Computed values

rhombohedral GeS (germanium(II) sulfide) [R3m, no. 160], (0001)-plane biaxial strain: +1.5% by PET-OMat-S (machine-learned potential) => atomic volume 21.3 A^3/atom; vs expt.: unstrained GeS (Pnma): volume 20.54 Å³/atom (diffraction)
rhombohedral CoRu3 [R-3m, no. 166] by DFT-PBE (remark: doubtful) => atomic volume 13.1 A^3/atom
tetragonal Nb2CuCo [P4/mmm, no. 123], -1% [110] uniaxial strain by MACE-MPA-0 (machine-learned potential) => atomic volume 14.8 A^3/atom
hexagonal WMo2N3 [P-6m2, no. 187] by DFT-PBEsol => atomic volume 9.9 A^3/atom
A15 V3Pb [Pm-3n] by MACE-MPA-0 (machine-learned potential) => atomic volume 15.7 A^3/atom; vs expt.: volume 15.04 Å³/atom (diffraction)
GeGa2Te4 [R-3m], at 3 GPa by DFT (LDA) => atomic volume 24.3 A^3/atom
MoSeTe [P-6m2] by rev-vdW-DF2 => atomic volume 22.8 A^3/atom
rhombohedral CdZnAsCl [R3m, no. 160], P = 2 GPa by PET-OMAD-S (machine-learned potential) => atomic volume 24.0 A^3/atom